Zr4PtAu (#123) was studied in PET-OMat-S (machine-learned potential), where its volume equals 21 Å³ per atom.

CuNiGaAl (#99) was studied in HSE06 hybrid DFT, where its volume equals 13 Å³ per atom.

KLiCdO2 (#156) was studied in PET-MAD-S 1.6 (machine-learned potential), where its volume equals 14 Å³ per atom.

Within vdW-DF3-opt2, Ag2AuTlTiS4 (#111) is found to have a volume of 25 Å³ per atom.

Within r2SCAN meta-GGA, ordered Rb0.5K0.5SrSb (#99) is found to have a volume of 45 Å³ per atom.

NbW3 (#71) (at a pressure of 6 GPa) was studied in HSE06 hybrid DFT, where its volume equals 16 Å³ per atom.

Within r²SCAN+rVV10, TiMo3Se2Te6 (#156) ([1-100] axis strained uniaxially by +1%) is found to have a volume of 25 Å³ per atom.

HfO2 (#137) ([110] axis strained uniaxially by -1%) was studied in DFT (PBEsol), where its volume equals 11 Å³ per atom. When unstrained HfO2 (P21/c) is measured, the volume is 11.53 Å³/atom (diffraction).

Within HSEsol, HgTlAlSeTe3 (#1) is found to have a volume of 31 Å³ per atom.

Within r²SCAN-L, Ti4GaC2Se (#187) is found to have a volume of 14 Å³ per atom.

Within MACE-MPA-0 (machine-learned potential), TiGeSi (#44) (remark: doubtful: it relaxed to a cell whose proportions differ from the given one's by over 8%) is found to have a volume of 15 Å³ per atom.

PdSe2 (#14) was studied in r²SCAN+rVV10, where its volume equals 22 Å³ per atom. As measured, PdSe2 (Pbca) has a volume of 21.20 Å³/atom (diffraction).

Within optPBE-vdW, Y3FeNi2 (#123) is found to have a volume of 19 Å³ per atom.

Within r2SCAN meta-GGA, HgGaAlTeS2Se (#1) is found to have a volume of 26 Å³ per atom.

half-Heusler TiIrAs (F-43m) (-1% biaxial strain in the (001) plane) was studied in DFT-LDA, where its volume equals 16 Å³ per atom.

NaCl-type ZnTe was studied in DFT (PBEsol), where its volume equals 23 Å³ per atom. Experimentally, ZnTe (F-43m) has a volume of 28.22 Å³/atom (diffraction).

ZnAl2SnO6 (#164) (+1.6% isotropic strain within the (0001) plane) was studied in MACE-MPA-0+D3(BJ) (machine-learned potential), where its volume equals 11 Å³ per atom.

Ba2AuAs (Fm-3m) was studied in r2SCAN meta-GGA, where its volume equals 32 Å³ per atom.

CdHg4Zn3Te8 (R3m) was studied in PET-OMat-S (machine-learned potential), where its volume equals 34 Å³ per atom.

SrAu2Cd (#166) was studied in SevenNet-0 (machine-learned potential), where its volume equals 26 Å³ per atom.

Within HISS, Ge5Si2C (P3m1) is found to have a volume of 19 Å³ per atom.

Mg3Co2Cu (#65) was studied in r2SCAN meta-GGA, where its volume equals 14 Å³ per atom.

Within BLYP, VRuAuZn (F-43m) is found to have a volume of 16 Å³ per atom.

RuNO2F6 (#65) (at a pressure of 3 GPa) was studied in r²SCAN+D3(BJ), where its volume equals 12 Å³ per atom.

Mg5CdSe6 (#157) was studied in DFT (PBEsol), where its volume equals 26 Å³ per atom.

Within r²SCAN+D3(BJ)-ATM, MgHfGeO5 (#36) is found to have a volume of 12 Å³ per atom.

Within PET-MAD-S 1.6 (machine-learned potential), SrCu4Ag (#216) is found to have a volume of 16 Å³ per atom.

MgCdZn5Te7 (#160) was studied in DFT (PBEsol), where its volume equals 29 Å³ per atom.

Within AM05, Cs2SeF4Cl2 (#87) (remark: doubtful) is found to have a volume of 30 Å³ per atom.

Within DFT (PBEsol), Rb2LiAsF6 (#225) is found to have a volume of 15 Å³ per atom.

TiZrGe (Pmm2) was studied in DFT (PBEsol), where its volume equals 18 Å³ per atom.

Within PET-MAD-S 1.6 (machine-learned potential), ordered Mg0.5Zn0.5SiAs2 (#7) is found to have a volume of 23 Å³ per atom.